Simulation summary

Within r²SCANh, Ni substituting for Hf in PbSrHfTiO6 (space group Pmm2) (1 in 4) is found to have a calculated widest gap in the density of states around EF of 1.604 eV and a calculated E_gap (HOMO-LUMO) of 1.274 eV.

ScAlN2 (space group P3m1) was studied in PBE, where its calculated widest gap in the density of states around EF equals 3.322 eV and its calculated E_gap (HOMO-LUMO) equals 3.322 eV.

Within HSE06, GaAl₄As₄Sb (space group Cm, No. 8) is found to have a calculated widest gap in the density of states around EF of 0.944 eV and a calculated E_gap (HOMO-LUMO) of 0.944 eV.

Te substituting for Cl (next to 6 K) in CsK5Cl6 (space group C2/m) (16.7% Te) was studied in PBE (remark: doubtful: the moment doesn't fit the electron count, so bands are partly filled on this k-mesh), where its calculated widest gap in the density of states around EF equals 2.494 eV and its calculated E_gap (HOMO-LUMO) equals 0.000 eV.

Within HSE06, a neutral zinc-on-indium antisite defect (Zn_{In}) in scandium zinc indium oxide ScZnInO₄ (space group R3m, No. 160) (28 atoms per supercell) is found to have a calculated widest gap in the density of states around EF of 3.302 eV, a calculated E_gap (HOMO-LUMO) of 0.000 eV, a total magnetic moment per cell of 1 μB and a maximum spin magnetic moment on a single atom of 0.166 μB.

Nitrogen replacing oxygen (N_{O}) (site 6 of 6) in tantalum niobium oxide TaNbO₅ (space group P2/m, No. 10) (dopant: N, 10%) was studied in HSE06 (remark: doubtful: the moment doesn't fit the electron count, so bands are partly filled on this k-mesh), where its calculated widest gap in the density of states around EF equals 0.731 eV, its calculated E_gap (HOMO-LUMO) equals 0.000 eV, its total magnetic moment per cell equals 0.500 μB and its maximum spin magnetic moment on a single atom equals 0.305 μB.

Within optB88-vdW, a neutral silicon-on-germanium antisite defect (Si_{Ge}) (site 2 of 2) in Ge₂SiN₄ (space group Cc, No. 9) (28 atoms per supercell) is found to have a calculated widest gap in the density of states around EF of 2.586 eV and a calculated E_gap (HOMO-LUMO) of 2.586 eV.

Within LDA, GeSb₂S₄ (space group R3m, No. 160) is found to have a calculated widest gap in the density of states around EF of 0.218 eV and a calculated E_gap (HOMO-LUMO) of 0.218 eV.

In the lab, undoped BP (F-43m) shows a band gap of 2.1 eV. A neutral phosphorus monovacancy (V_{P}) in zinc-blende BP (space group F-43m, No. 216) (32 atoms per supercell) was studied in HSEsol (remark: doubtful), where its calculated widest gap in the density of states around EF equals 1.125 eV and its total magnetic moment per cell equals 1 μB.

A neutral germanium-on-tin antisite defect (Ge_{Sn}) (next to 6 Te) in Sn₂GeSeTe₂ (space group P3m1, No. 156) (24 atoms per supercell) was studied in revPBE, where its calculated widest gap in the density of states around EF equals 0.344 eV and its calculated E_gap (HOMO-LUMO) equals 0.344 eV.

Tin replacing bismuth (Sn_{Bi}) in a sheet of BiSbS₃ (site fraction 1/4) was studied in vdW-DF-cx (remark: doubtful: the moment doesn't fit the electron count, so bands are partly filled on this k-mesh), where its calculated widest gap in the density of states around EF equals 0.269 eV and its calculated E_gap (HOMO-LUMO) equals 0.000 eV.

Nitrogen replacing oxygen (N_{O}) (next to 2 Hf and 1 Sn) in hafnium tin oxide HfSnO₄ (space group Cmmm, No. 65) (12.5% N-doped, -0.8% (010) epitaxial strain ({110} in tetragonal indexing)) was studied in PBEsol, where its calculated widest gap in the density of states around EF equals 1.070 eV and its calculated E_gap (HOMO-LUMO) equals 0.000 eV.

Al₃PAsSb (space group P3m1, No. 156) was studied in HSE06@PBE, where its calculated widest gap in the density of states around EF equals 1.147 eV and its calculated E_gap (HOMO-LUMO) equals 1.147 eV.

In experiments on Al0.5In0.5N (alloy, wurtzite, P63mc), the optical gap is 2.56 eV (film, sputtered on sapphire, degenerate n-type 10^20-10^21 cm-3, Burstein-Moss shifted). Within SCAN, a neutral aluminum-on-indium antisite defect (Al_{In}) (site 2 of 4) in indium aluminum nitride InAlN₂ (space group P3m1, No. 156) (48 atoms per supercell) is found to have a calculated widest gap in the density of states around EF of 0.780 eV and a calculated E_gap (HOMO-LUMO) of 0.780 eV.

Within PBE0@PBE, calcite CaCO₃ (space group R-3c, No. 167) is found to have a calculated widest gap in the density of states around EF of 8.090 eV and a calculated E_gap (HOMO-LUMO) of 8.090 eV.

When undoped Rb2PtI6 (Fm-3m) is measured, the optical gap is 1.33 eV (powder). Neutral interstitial oxygen (Oᵢ) in rubidium platinum iodide Rb₂PtI₆ (space group Fm-3m, No. 225) (36 atoms per supercell) was studied in HSE06, where its calculated widest gap in the density of states around EF equals 0.314 eV, its calculated E_gap (HOMO-LUMO) equals 0.314 eV, its total magnetic moment per cell equals 2.001 μB and its maximum spin magnetic moment on a single atom equals 1.324 μB.